* (101) Sr5AgZn4 surface [#123], 11.2 Å film: DFT (r2SCAN) surface formation energy 0.73 J/m²
* D022 NbAl3 [#139], germanium-for-aluminum substitution (Ge(Al)) (site 2 of 2), 1 in 27: MS-B86bl DOS near E_F (about ±0.4 eV) 0.173 states/eV per atom
* NbNi [#123]: DFT (r2SCAN) a 2.715 angstrom, lattice constant c 3.805 angstrom, theoretical density 8.976 g/cc, average nearest-neighbor distance ⟨d_NN⟩ 2.703 angstrom, shortest nearest-neighbor distance 2.703 angstrom
* Ta2NbIn2S6 [#5], neutral indium vacancy (V(In)), 33-atom cell: DFT-PBEsol average displacement of first-nearest-neighbor atoms away from the defect site -0.072 angstrom, max. displacement of host atoms 0.220 angstrom
* ZnInGa3 [#1], cadmium-for-zinc substitution (Cd(Zn)), 1 in 5: DFT (r2SCAN) DOS near E_F (about ±0.4 eV) 0.333 states/eV per atom
* (11-20) Li2Ba2PSb surface [#187], 9.4 Å film: DFT (LDA) ionization potential (IP) 3.12 eV
* CaAu7 [Fm-3m], neutral Ca-on-Au antisite (next to 12 Au), 32-atom cell, Ca-rich: MACE-MPA-0 (machine-learned potential) energy of formation -2.50 eV
* UFeSi [Pnma], neutral Fe vacancy, 24-atom cell: GAM (remark: doubtful) DOS near E_F (about ±0.4 eV) 1.399 states/eV per atom, spin polarisation near the Fermi level 40.75 %, total spin magnetic moment of the cell 8.982 μB, maximum spin magnetic moment on a single atom 2.098 μB
* (100) CsCuF3 surface [#140], 6.5 Å film: DFT (r2SCAN) surface formation energy 0.29 J/m²
* (100) Ti4Fe surface [#87], 7.1 Å film: DFT (r2SCAN) surface formation energy 2.41 J/m²
* (110) chalcopyrite CuBSe2 surface, 9.3 Å film: WC EA 3.85 eV
* U2Pt2Sn [P4/mbm]: SevenNet-0 (machine-learned potential) E_form -0.62 eV atom⁻¹
* Ba2CuGe2O7 [P-421m], F substituting for O (next to 2 Ge), 1 in 28: hybrid DFT (HSE06) (remark: doubtful: it includes the strain energy of another functional's geometry) substitution energy 1.03 eV
* FeVO4-IV, neutral interstitial oxygen (O(i)), 24-atom cell, from the pure elements: hybrid DFT (HSE06) (remark: not the ground state; doubtful: the cell isn't fully relaxed) energy of formation 2.75 eV
* SrMg2H6 [#123], antimony-for-magnesium substitution (Sb(Mg)), 1 in 8: hybrid DFT (HSE06) calculated max. energy gap near E_F 1.902 eV, calculated gap between the highest occupied and lowest unoccupied levels 1.040 eV, total spin magnetic moment of the cell 1 μB, maximum spin magnetic moment on a single atom 0.073 μB
* CaCu3 [#166]: PET-MAD-S 1.6 (machine-learned potential) (remark: without LO-TO splitting) ω_max(Γ) 245 1/cm
* LiLa2FeO6 [#148], rhenium-for-iron substitution (Re(Fe)), 1 in 4: DFT (r2SCAN) (remark: not the ground state) a 5.476 angstrom, lattice constant c 13.25 angstrom, mean distance between the dopant and its 6 nearest neighbours 1.869 angstrom, volumetric strain based on volume per atom 2.312 %
* (10-10) BaY3Ru surface [#194], 6.7 Å film: DFT (r2SCAN) surface formation energy 0.58 J/m²
* (11-20) Sc3HfPd4 surface [#166], 6.9 Å film: mTASK E_vac − E_F 3.03 eV
* MoO3-II, selenium-for-molybdenum substitution (Se(Mo)), 25% Se: DD-r2SCANH calculated max. energy gap near E_F 4.458 eV, calculated gap between the highest occupied and lowest unoccupied levels 4.458 eV [experimental value: undoped MoO3 (orthorhombic layered, Pnma): band gap 3.0 eV]
* (100) Sc5SiTe4 surface [#87], 13.6 Å film: hybrid DFT (HSE06) E_vac − E_F 3.09 eV
* SrMg2F6 [#162]: SevenNet-0 (machine-learned potential) E_form -3.63 eV atom⁻¹
* Ti3Pt [Pm-3n], Ga substituting for Ti, 1 in 24: r2SCAN+SOC DOS near E_F (about ±0.4 eV) 1.082 states/eV per atom
* (101) Rh5AgIn4 surface [#123], 12.5 Å film: DFT (r2SCAN) surface formation energy 1.90 J/m²
* BaPt2As2 [I4/mmm], (100) surface, 6.7 Å film: vdW-DF3-opt2 E_vac − E_F 4.07 eV
* ScTiO [#129]: DFT-PBEsol bulk modulus B_0 158 GPa
* Ca2PdZn4Si3 [#115], sodium-for-calcium substitution (Na(Ca)), 1 in 8: MACE-MPA-0 (machine-learned potential) substitution energy 1.41 eV
* VCuAl [P4/nmm], Zr substituting for V, 1 in 8: DFT (r2SCAN) DOS near E_F (about ±0.4 eV) 0.543 states/eV per atom
* Ga4P3As [#6], neutral phosphorus vacancy (V(P)) (site 2 of 6), 32-atom cell: DFT-PBEsol calculated gap between the highest occupied and lowest unoccupied levels 0.000 eV
* ScCu2InO4 [#12], silver-for-copper substitution (Ag(Cu)) (site 2 of 3), 1 in 8: DFT (r2SCAN) a 11.73 angstrom, lattice constant b 3.259 angstrom, lattice constant c 11.31 angstrom, mean distance between the dopant and its 2 nearest neighbours 2.010 angstrom, volumetric strain based on volume per atom 0.957 %
* Ca2Pd4CuAs3 [#115], neutral calcium on the palladium site (Ca(Pd)) (site 2 of 3), 30-atom cell, from the pure elements: MACE-MPA-0 (machine-learned potential) energy of formation -0.19 eV
* Ta11MoMn4Ga8C8 [#156]: DFT (r2SCAN) DOS near E_F (about ±0.4 eV) 0.338 states/eV per atom, spin polarisation near the Fermi level -18.71 %, maximum spin magnetic moment on a single atom 3.025 μB